- CuF6Mg (space group C2/m): DFT-PBEsol average volume per atom 13.3 Å³/atom
- AlIr7 (space group Fm-3m): DFT (r2SCAN) average volume per atom 14.2 Å³/atom
- NaCl-type cadmium sulphide, at p = 2.5 GPa: WC average volume per atom 19.2 Å³/atom; vs experiment: CdS (F-43m) at ambient pressure: volume 24.81 Å³/atom (diffraction)
- GaIn2N7Sc4 (space group I4mm): DFT-PBEsol average volume per atom 11.4 Å³/atom
- CuF4Pt (space group Immm), uniaxial [100] strain of +3%: DFT (r2SCAN) average volume per atom 13.4 Å³/atom
- B2SbAs (space group P3m1): PET-MAD-S 1.6 (machine-learned potential) average volume per atom 15.9 Å³/atom
- CaCl6Mn (space group R-3): TPSSh average volume per atom 24.9 Å³/atom
- Si5Ge4Sn (space group Imm2), at 6 GPa: PET-OMat-S (machine-learned potential) average volume per atom 21.4 Å³/atom